Computed values

Q: What does LDA give for the IrPd₅ (112̄0) surface (space group P6̄m2) (5.5 Å thick film)?
A: The density of states within about 0.2 eV of the Fermi level is 1.994 states/eV per atom.

Task: estimate the WC result for the Hg₂Zn₂SeTe₃ (112̄0) surface (space group P3m1) (6.6 Å thick film) (remark: doubtful: it includes the strain energy of another functional's geometry).
Answer: surface energy 0.26 J/m²

Q: What does r2SCAN+D3(BJ)-ATM give for the (100) surface of Sr2Pt2Pd2P3 (space group I-4m2) (4.2 Å film)?
A: The calculated band gap is 0.00 eV.

Task: estimate the PET-MAD-S 1.6 (machine-learned potential) result for Mg₂Cd₃SSe₄ (space group R3m).
Answer: bulk modulus 50 GPa

Q: What does HSE06 give for substitutional sulfur on the oxygen site (SO) (3-fold site) in Sr₂InTaO₆ (space group C2/m) (substituted fraction x = 1/24)?
A: The calculated widest gap near the Fermi level is 4.771 eV and the calculated gap between filled and empty levels is 4.771 eV.
Experiment gives undoped Sr2InTaO6 (P21/c) a band gap of 3.84 eV (powder, diffuse reflectance).

Q: What does HISS give for a neutral vacant strontium site (VSr) (4-fold site) in Sr₅BiAs₂ (space group I4/mcm) (supercell of 32 atoms)?
A: The density of states within about 0.4 eV of the Fermi level is 0.230 states/eV per atom.

Task: estimate the r2SCAN result for a neutral tantalum-on-gallium antisite (TaGa) in TaNiGa (space group F4̄3m) (supercell of 24 atoms).
Answer: net spin moment of the cell 2 μB and largest spin moment on one atom 0.556 μB

Q: What does HSE06 give for a neutral W vacancy in W3Mo3RuIr (space group R3) (32-atom cell, from the pure elements) (remark: doubtful: it includes the strain energy of another functional's geometry)?
A: The defect formation energy is 2.63 eV.

Task: estimate the r2SCAN result for a neutral Sb-on-In antisite (site 4 of 6) in In6Al2P7Sb (space group R3m) (48-atom cell, from the pure elements).
Answer: defect formation energy 1.51 eV

Q: What does r2SCAN+D3(BJ) give for an atomically thin sheet of AgC₄N₃ (space group Ima2) (2 monolayers)?
A: The hole mass (harmonic mean over directions) is 4.953 m_e.

Q: What does PET-MAD-S 1.6 (machine-learned potential) give for HfTi₃C₂As₂ (space group P3m1)?
A: The volume is 13.9 Å³ per atom.

Task: estimate the PET-MAD-S 1.6 (machine-learned potential) result for substitutional phosphorus on the carbon site (PC) (next to 4 Si) in SnSi₅C₆ (space group C222) (substituted fraction x = 1/12).
Answer: substitution energy 1.06 eV

Q: What does HSE06 give for Ba2ScTiO6 (space group Fm-3m)?
A: The net moment is 0.10 μB per atom.

Task: estimate the LDA result for substitutional cobalt on the molybdenum site (CoMo) in A15 Mo₃Al (dopant: Co, 8.33%).
Answer: density of states within about 0.4 eV of the Fermi level 0.609 states/eV per atom

Task: estimate the HSE06 result for Cs₂PtF₄BrCl (space group I4mm).
Answer: volume 25.0 Å³ per atom

Task: estimate the r2SCAN result for the PtCu₂ (101̄0) surface (space group P3̄m1) (4.6 Å thick film).
Answer: work function 5.16 eV

Task: estimate the r2SCAN result for P substituting for Si (site 8 of 9) in Sn6GeSi9 (space group Cm) (1 in 27).
Answer: lattice constant a 7.201 Å, lattice constant b 4.156 Å, lattice constant c 27.27 Å, mean distance from the doped site to its 4 nearest neighbours 2.474 Å and change in volume per atom -0.295 %

Task: estimate the PBEsol+DMFT result for substitutional nitrogen on the oxygen site (NO) in Ag₂NiO₂ (space group R3̄m) (dopant: N, 25%).
Answer: largest lasting moment of a d shell in the paramagnet 1.300 μB and largest instantaneous moment of a d shell 1.592 μB

Task: estimate the AM05 result for a neutral O vacancy (site 4 of 5) in Cs2Se2O5 (space group P1) (27-atom cell, from the pure elements) (remark: doubtful: it includes the strain energy of another functional's geometry).
Answer: defect formation energy 1.65 eV

Q: What does r2SCAN+D3(BJ) give for InGa3Se4 (space group Cm)?
A: The mean electron mass is 0.14 electron masses.

Task: estimate the PET-OMat-S (machine-learned potential) result for MnCu2Zn6 (space group C2/m) (remark: not the ground state).
Answer: shear modulus (Hill average) 26.31 GPa, Young's modulus (Hill average) 71.99 GPa, Poisson's ratio (Hill average) 0.368, longitudinal speed of sound in a polycrystal 4.056 km/s, transverse speed of sound in a polycrystal 1.853 km/s and elastic Debye temperature 259.0 K

Q: What does r2SCAN give for Cr₅BSi₃ (space group P6₃/mcm)?
A: The density of states within about 0.4 eV of the Fermi level is 0.601 states/eV per atom, the spin polarisation near the Fermi level is 9.57 % and the largest spin moment on one atom is 1.267 μB.

Q: What does r2SCAN give for the (110) surface of MnRh2Ga (space group Fm-3m) (6.3 Å film)?
A: The mean distance to the nearest neighbour is 2.554 Å, the distance between the film's outermost nuclei is 4.401 Å and the shortest distance between two atoms is 2.492 Å.

Q: What does r2SCAN give for the (100) surface of La5Ga2 (space group C2/c) (8.0 Å film)?
A: The calculated band gap is 0.00 eV.